[Stillinger-Weber (force field)] CdSSeTe₂Zn₃ (space group P3m1, trigonal), SL with (m, n) = (3, 3): volume = 25.9 Å³ per atom
[PET-OMat-S (machine-learned potential)] Cd₄SSe₂Te (space group P3m1, trigonal), SL with (m, n) = (3, 3): volume = 30.4 Å³ per atom
[PBEsol] Ag₂CoCu₄Ni (space group P4/nmm, tetragonal), SL with (m, n) = (2, 2): volume = 12.5 Å³ per atom
[rev-vdW-DF2] SeTeW (space group P6₃mc, hexagonal): volume = 23.0 Å³ per atom
[PET-OMAD-S (machine-learned potential)] Ba4BiSb (space group I4mm), 1 + 1 superlattice: volume = 42.2 Å³ per atom
[PET-MAD-S 1.6 (machine-learned potential)] AlInGaP2As (space group Pmm2), 1 + 1 superlattice: volume = 22.9 Å³ per atom
[PET-OMat-S (machine-learned potential)] Pb₂SSe₂Sn₂Te (space group P4/mmm, tetragonal), SL with (m, n) = (1, 1): volume = 29.6 Å³ per atom
[PET-OMat-S (machine-learned potential)] Ti2SeS (space group Pmc21), 1 + 1 superlattice: volume = 16.5 Å³ per atom
[PBE+D3(BJ)] SeTe₃Zr₂ (space group P3m1, trigonal): volume = 27.3 Å³ per atom
[CHGNet 0.3.0 (machine-learned potential)] hexagonal CdS: volume = 26.2 Å³ per atom [expt.: volume = 25.12 Å³/atom (diffraction)]
[PBE] CsRbSn2Br6 (space group P4/mmm), 1 + 1 superlattice: volume = 40.5 Å³ per atom
[MACE-MPA-0 (machine-learned potential)] C₂MoSi (space group P6₃mc, hexagonal): volume = 11.6 Å³ per atom